Cr3CuN (#115), with the lattice vectors of Cr3AgN / PBEsol / net magnetization: 0.00 μ_B/atom
La3FeAl2O9 (P4/mmm), +1.5% uniaxial strain along [001] / PBE (remark: doubtful: the k-mesh, or the interpolation on it, may be too coarse) / net magnetization: 0.16 μ_B/atom
Co4Mn2SbSn (#166), with the lattice vectors of Mn2Co4GeSb / rVV10 / net magnetization: 1.38 μ_B/atom [experimental value: unstrained Co2MnSn0.5Sb0.5 (alloy, Fm-3m): saturation moment per atom 1.315 μB (5 K, SQUID)]
MnNbP (#62) / PBE / net magnetization: 0.36 μ_B/atom